Simulation summary

Within vdW-DF3-opt2, I2La5Te4 (R-3m) is found to have a volume of 35.4 A^3/atom.
LaP2Rh2 (I4/mmm) was studied in r2SCAN, where its volume equals 16.6 A^3/atom.
Within r2SCAN, Gd2N5Ta3 (P63/mmc) is found to have a volume of 11.9 A^3/atom.
Within r²SCAN+rVV10, CaH6Li2Sr (R32) is found to have a volume of 10.2 A^3/atom.
Ba3Br2Gd2O5 (I4/mmm) was studied in r²SCAN+rVV10, where its volume equals 21.4 A^3/atom.
Within r²SCAN+rVV10, K4PtSe5 (Pmma) (no spin) is found to have a volume of 27.4 A^3/atom.
ScSe2Tl (R-3m) was studied in HSEsol, where its volume equals 25.2 A^3/atom.
Within PBE, H3Li6N (Pm-3n) is found to have a volume of 12.0 A^3/atom.
Within r2SCAN, Be3NbNi2 (P6/mmm) is found to have a volume of 10.7 A^3/atom.
Hf3O13Ta2Zn2 (P1) (no spin) was studied in HSE06, where its volume equals 11.1 A^3/atom.
Within r2SCAN, L12 AgPt3 (Pm-3m) is found to have a volume of 15.6 A^3/atom. In the lab, AgPt3 (Pm-3m) shows a volume of 14.83 Å³/atom (diffraction).
CCa8Ni (P-3m1) was studied in r2SCAN, where its volume equals 34.5 A^3/atom.
Within r2SCAN, LiNd2HO3 (Immm) is found to have a volume of 11.6 A^3/atom.
GeLi3 (Cmmm) was studied in PBE, where its volume equals 16.4 A^3/atom.
ordered NaI0.5Cl1.5 (R-3m) was studied in r2SCAN, where its volume equals 28.0 A^3/atom.
GaSbY4 (I4mm) was studied in r2SCAN, where its volume equals 27.7 A^3/atom.
Au4HgPbP4 (P21/m) was studied in r²SCAN+rVV10, where its volume equals 20.6 A^3/atom.
Within PBE, B2Os4Ta3W (P4/mbm) is found to have a volume of 14.0 A^3/atom.
Within r2SCAN, BeAl2GeO6 (Pmn21) is found to have a volume of 8.6 A^3/atom.
Within r²SCAN+rVV10, Cs2HgSnPo4 (I-42m) is found to have a volume of 41.0 A^3/atom.
AlCuSe4Si (I-4) was studied in HSE06, where its volume equals 22.9 A^3/atom.
Within r2SCAN, Cu3NaTe2 (R-3m) is found to have a volume of 20.6 A^3/atom.
BaS2Sn (P21/c) was studied in r²SCAN+rVV10, where its volume equals 28.8 A^3/atom. Experiment gives it a volume of 28.57 Å³/atom (diffraction).
Within r²SCAN+rVV10, lithium indium chloride (C2/m) is found to have a volume of 20.2 A^3/atom.